Simulation summary

With r2SCAN, we obtain for the Mn-Sn compound Mn3Sn (Fm-3m, #225) (remark: not the ground state) a lowest optical phonon frequency at Γ (imaginary shown as negative) of 138.7 1/cm.

With PET-OMat-S (machine-learned potential), we obtain for Cd6S3Se2Te (R3m, #160) an incompressibility of 46 GPa.

Calculations on Ni2Cu3 (C2/m) with MACE-MPA-0 (machine-learned potential) yield a shear modulus (VRH average) of 61.68 GPa, a VRH Young's modulus of 163.0 GPa, a VRH Poisson's ratio of 0.321, a polycrystalline longitudinal sound velocity of 5.132 km s⁻¹, an aggregate shear-wave velocity VS of 2.634 km s⁻¹ and a ΘD (elastic) of 389.1 K.

With r2SCAN, we obtain for Al4CdP4Te (R3m, #160) (uniaxial strain ε = +2% along [11-20]) a lowest optical phonon frequency at Γ (imaginary shown as negative) of 32.70 1/cm.

With LDA+SOC, we obtain for Ru4Al3Sn (Pmmm) (on the lattice of Ru4Al3Ge) a D(E) averaged from about 0.2 eV below to about 0.2 eV above EF of 0.676 states/eV per atom.

Calculations on Rh2SrSiAs (I4mm, #107) with r2SCAN yield a ΔHf of -0.95 eV/atom.

Calculations on MgZn4Se3Te2 (R3m) with HISS yield a volume per atom of 25.8 Å3/atom.

Calculations on ZnMgGeSiP4 (I-4, #82) with PBEsol yield an ε∞ (isotropic average) of 10.43 and a polarization-averaged long-wavelength refractive index of 3.229.

Calculations on Ba2AlAu (P3m1) with MACE-MPA-0 (machine-learned potential) yield a ΔHf of -0.33 eV/atom.

Calculations on Al3InP2Sb2 (Cm, #8) (+2% biaxial strain parallel to (001)) with PBEsol yield a volume per atom of 26.1 Å3/atom.

With r2SCAN, we obtain for Li3TaSe2Te2 (Cmm2) a longest Li bond length in the first coordination shell of 3.291 Å.

With PBEsol, we obtain for vanadium aluminum oxide (V2AlO) (P6_3/mmc, #194) a volume per atom of 11.2 Å3/atom.

Calculations on indium sulfide (InS) (Pnnm, #58) (ε_biax = +1% in the (001) plane, all other strains zero) with B1WC yield a calculated minimum direct energy gap of 2.569 eV. In the lab, unstrained InS (orthorhombic, Pnnm) shows a smallest direct gap of 2.58 eV (single crystal, 10 K, optical absorption).

Calculations on Ag2HgGeTe4 (I-4) with optB88-vdW yield a volume per atom of 33.1 Å3/atom.

With r2SCAN, we obtain for rutile PbO2 (+0.5% biaxial strain parallel to (110)) a lowest optical phonon frequency at Γ (imaginary shown as negative) of 55.72 1/cm.

With HSE12s, we obtain for strontium iridium germanide (SrIrGe2) (R-3m, #166) a D(E) averaged from about 0.2 eV below to about 0.2 eV above EF of 0.523 states/eV per atom, a Fermi velocity averaged over the Fermi surface of 4.794 10⁵ m/s, a shear modulus (VRH average) of 33.36 GPa, a VRH Young's modulus of 88.73 GPa, a c11 of 185.4 GPa and a c12 of 99.63 GPa.